PBEsol+D3(BJ) run on alpha-tetrathiafulvalene (C6H4S4) (space group P21/c) finished: computed bandgap = 1.15 eV
SOGGA run on MoSn3S7Te (space group P3m1, no. 156) finished: mean density of states in a window of roughly ±0.4 eV centred on EF = 0.398 states/eV per atom
HSE06 run on HgZn3STe3 (space group R3m, no. 160), (0001)-plane biaxial strain: +1.5%, cell clamped out of plane finished: computed bandgap = 0.58 eV
vdW-DF-C09 run on Rh3Cu7 (space group Cm) finished: mean density of states in a window of roughly ±0.2 eV centred on EF = 0.803 states/eV per atom
HSE06+D3 run on ScSiSe3 (space group R-3, no. 148), (0001) plane strained biaxially by +4.5% finished: computed lowest direct bandgap = 2.261 eV, E_strain = 35.46 meV atom⁻¹, average in-plane normal stress (+ tensile, − compressive) = 4.868 GPa
r²SCAN-L run on UNi4Zn (space group F-43m) finished: cell volume per atom = 13.3 A^3/atom
HSE06 run on Ag2CdSiS2Se2 (space group C2, no. 5), ε_[010] = +0.8%, uniaxial finished: maximum first-shell bond length around cadmium = 2.676 Å, average transverse strain = -0.311 %
HSE06+D3(BJ) run on C6H4ClNO2 (space group P1, no. 1) finished: cell volume per atom = 11.2 A^3/atom [measured: volume = 11.08 Å³/atom (90 K, diffraction)]